DFT results

Within DFT-HSE06, the ordered Hf₀.₅Ti₀.₅O₂ (100) surface (space group I-4m2) (t_film = 3.9 Å) is found to have a theoretical Eg^dir of 5.754 eV.
A (010) film of TaW (around 9 Å thick, {110} surface in the parent cubic setting, substitutional Nb on the outermost Ta sites) was studied in PW91, where its near-Fermi-level density of states (DOS, window half-width ≈ 0.2 eV) equals 0.793 states/eV per atom.
the bismuth oxyselenide (101) surface (space group I4/mmm) (t_film = 11.1 Å) was studied in DFT-PBEsol, where its average nearest-neighbor distance ⟨dNN⟩ equals 2.359 Å, its slab thickness between the outermost nuclei equals 9.621 Å and its minimum nearest-neighbour distance equals 2.163 Å.
In₂Al₃GaN₆ (space group Cm) was studied in DFT-PBE, where its average volume per atom equals 12.4 Å3/atom.
Within DFT-PBE, a Sb-for-Ni substitution in nickel(II) orthosilicate spinel (site fraction 1/8) is found to have a net spin magnetic moment per cell of 13 μ_B and a maximum local spin moment of 1.565 μ_B.
A neutral In vacancy in YSc2InN4 (space group I-4m2) (under -0.75% of biaxial strain in the (001) plane, 40-atom cell) was studied in DFT (LDA) (remark: doubtful: the moment doesn't fit the electron count, so bands are partly filled on this k-mesh), where its net spin magnetic moment per cell equals 1.522 μ_B and its maximum local spin moment equals 0.165 μ_B.
Within vdW-DF-C09, a Zn-for-Al substitution in MoAlB (space group C2/c) (site fraction 1/10) is found to have a near-Fermi-level density of states (DOS, window half-width ≈ 0.4 eV) of 0.220 states/eV per atom.
The (110) surface of Cd2SSe (space group P4/mmm) (8.3 Å film) was studied in DFT (LDA) (remark: doubtful: it includes the strain energy of another functional's geometry), where its surface energy per unit area equals 0.46 J/m².
Within r2SCAN+SOC, the (10-10) surface of Hf2CN (space group P-3m1) (5.5 Å film) is found to have an E_vac − EF of 3.55 eV.
Within DFT-r2SCAN, the RuIr (0001) surface (space group P-3m1) (t_film = 8.6 Å) is found to have a near-Fermi-level density of states (DOS, window half-width ≈ 0.2 eV) of 0.846 states/eV per atom.
Within DFT-PBEsol, a Cd-for-Ga substitution in GaBP₂ (space group R3m) (Cd doping level: 25%) is found to have a cell length a of 3.480 Å, a lattice parameter c of 18.16 Å, a ⟨dNN⟩ (dopant site, 4-fold coordination) of 2.378 Å and a volumetric strain based on volume per atom of 1.639 %.
A sheet of PbTiBr₆ (space group R3) (4 monolayers) was studied in rSCAN (remark: doubtful), where its IP equals 7.23 eV.
A Co-for-Fe substitution in CrFeB₄ (space group P-6m2) (site fraction 1/4) was studied in SevenNet-0 (machine-learned potential), where its ΔE_sub equals 0.09 eV.
Within PET-MAD-S 1.6 (machine-learned potential), ordered InAs₀.₆Sb₀.₄ (space group Cm) is found to have a G_VRH of 23.01 GPa, a Young's modulus E in the Hill approximation of 59.85 GPa, a ν_VRH of 0.300, a HV (empirical estimate) of 3.475 GPa, a polycrystalline P-wave velocity of 3.792 km s⁻¹ and a polycrystalline transverse sound velocity of 2.026 km s⁻¹.
Within PET-MAD-S 1.6 (machine-learned potential), a neutral Hf antisite on the Zr site in ordered Hf₀.₅Zr₀.₅ (space group R-3m) (in the zirconium-rich limit, using a cell of 32 atoms) is found to have a formation enthalpy of -0.11 eV.
In the lab, Pt (Fm-3m) shows a mean surface energy of 2.28 J/m² (solid at melting point). Within DFT-PBEsol, the platinum (001) surface (space group Fm-3m) (t_film = 7.8 Å) (remark: doubtful: it includes the strain energy of another functional's geometry) is found to have a surface energy per unit area of 2.23 J/m².
In the lab, MnSe (Fm-3m) shows a volume of 20.66 Å³/atom (diffraction). manganese(II) selenide (space group Fm-3m) was studied in MACE-MPA-0 (machine-learned potential) (remark: not the ground state), where its average volume per atom equals 20.1 Å3/atom.
When Fe (Im-3m) is measured, the mean surface energy is 1.95 J/m² (in ultra high vacuum or helium). the alpha-iron (111) surface (t_film = 9.8 Å) was studied in EAM (force field), where its surface energy per unit area equals 2.00 J/m².
A neutral Mg antisite on the Al site (site 2 of 2) in MgAl₃B₈ (space group Pmmm) (simulation box of 48 atoms) was studied in DFT-PBE, where its near-Fermi-level density of states (DOS, window half-width ≈ 0.4 eV) equals 0.090 states/eV per atom.
A neutral Te-on-Sn antisite (3-fold site) in Sn2GeSTe2 (space group P3m1) (24-atom cell, from the pure elements) was studied in DFT-PBE, where its formation enthalpy equals 1.55 eV.
Within DFT-PBEsol, a neutral Si vacancy defect (site 1 of 3) in Sn₂CSi₅ (space group Cmm2) (simulation box of 32 atoms) is found to have an average nearest-neighbor outward relaxation at the defect site of -0.312 Å and a maximum atomic displacement in the host lattice of 0.555 Å.
the tetragonal rutile vanadium dioxide (100) surface (t_film = 9.1 Å) was studied in DFT-r2SCAN (remark: doubtful: it includes the strain energy of another functional's geometry), where its surface energy per unit area equals 0.70 J/m².
A sheet of Bi₃SbTe₆ (space group Pm) (number of layers: 1) was studied in rev-vdW-DF2 (remark: doubtful), where its direction-averaged hole mass mh (harmonic mean) equals 0.449 m0.
In experiments on Au (P63/mmc), a = 2.9, c = 4.88 Å (diffraction). 2H-gold was studied in DFT-PBEsol, where its cell length a equals 2.847 Å and its lattice parameter c equals 4.853 Å.